Simulation summary

[PBEsol] Co4Au5In (space group P4/mmm): density = 14.90 g/cm³, mean distance to the nearest neighbour = 2.670 Å, lattice constant a = 2.894 Å, lattice constant c = 17.77 Å, mean distance from the Au site to its 12 nearest neighbours = 2.774 Å
[r²SCAN+rVV10] Hf-Fe-Al compound Hf3Fe4Al (space group R-3m, #166): energy of formation = -0.15 eV per atom
[LDA] NaBaZnSb (sodium barium zinc antimonide) (space group F-43m, #216): energy of formation = -0.45 eV per atom
[r2SCAN] RbNaSc2S4 (rubidium sodium scandium sulfide) (space group P-6m2, #187): volume = 22.3 Å³ per atom
[OFR2] Cs2SnClBr5 (space group I4mm): volume = 34.0 Å³ per atom
[HSE06] CaLaCo4As4 (calcium lanthanum cobalt arsenide) (space group P4/mmm, #123): elastic constant C13 = 59.67 GPa, elastic constant C33 = 154.0 GPa, elastic constant C44 = 66.04 GPa, largest spin moment on one atom = 1.226 μB, Poisson's ratio (Hill average) = 0.223, longitudinal speed of sound in a polycrystal = 5.141 km/s
[SevenNet-0 (machine-learned potential)] Ga5Al2P3Sb4 (space group R3m, #160): energy of formation = -0.25 eV per atom
[PBEsol] Sc6RuSe2 (scandium ruthenium selenide) (space group P-62m, #189), P = 12 GPa: density of states within about 0.2 eV of the Fermi level = 0.851 states/eV per atom
[HISS] Sr2CoO3Cl (space group P4/nmm, #129), FM state (remark: doubtful): volume = 15.4 Å³ per atom [measured: Sr2CoO3Cl (P4/nmm): volume 15.22 Å³/atom (diffraction)]
[HSE06] Zr2Hf2PtSe10 (zirconium hafnium platinum selenide) (space group P3m1, #156): theoretical smallest direct gap = 1.563 eV
[HSE12] cubic antiperovskite Na3SeH: theoretical smallest direct gap = 4.328 eV
[PBEsol] Al7P3AsSb3 (space group Imm2, #44): density = 4.448 g/cm³, mean distance to the nearest neighbour = 2.565 Å, lattice constant a = 3.692 Å, lattice constant b = 5.313 Å, lattice constant c = 27.48 Å, mean distance from the Al site to its 6 nearest neighbours = 2.705 Å